Simulation summary

triclinic UV₂O₇(SeO₃) (space group P-1) | r2SCAN+rVV10 | calculated band gap: 2.1 eV
cubic CaCdIn₄Se₄S₄ (space group F-43m) | hybrid DFT (HSE06) | calculated band gap: 1.7 eV
monoclinic Rb₂HgI₂Cl₂ (space group P2₁/m) | hybrid DFT (HSE06) | calculated band gap: 3.4 eV
trigonal BiBeO(PO₄) (space group P3₁) | hybrid DFT (HSE06) | calculated band gap: 5.0 eV
trigonal SrBPO₅ (space group P3₁21) | hybrid DFT (HSE06) | calculated band gap: 7.4 eV
hexagonal tin germanide SnGe₇ (space group P6₃mc) | hybrid DFT (HSE06) | calculated band gap: 0.1 eV [experiment: SnGe7 (alloy, Fd-3m): band gap = 0.46 eV (film, 295 K, photoluminescence peak)]
tetragonal rubidium gallium fluoride RbGa₃F₈ (space group P4/nmm) | hybrid DFT (HSE06) | calculated band gap: 4.7 eV
monoclinic Al₄CO₄ (space group Cc) | hybrid DFT (HSE06) | calculated band gap: 5.0 eV
Zr2W3Re (space group P4332) | DFT (r2SCAN) | calculated band gap: 0.0 eV
tetragonal potassium zinc hydride K₃ZnH₅ (space group I4/mcm) | hybrid DFT (HSE06) | calculated band gap: 4.8 eV
scheelite-type HfSiO₄ | DD-r2SCANH with spin-orbit coupling | calculated band gap: 7.9 eV [experiment: HfSiO4 (amorphous): band gap = 6.0 eV]
orthorhombic rubidium zirconium iodide Rb₃Zr₂I₇ (space group Amm2) | r2SCAN+rVV10 | calculated band gap: 0.4 eV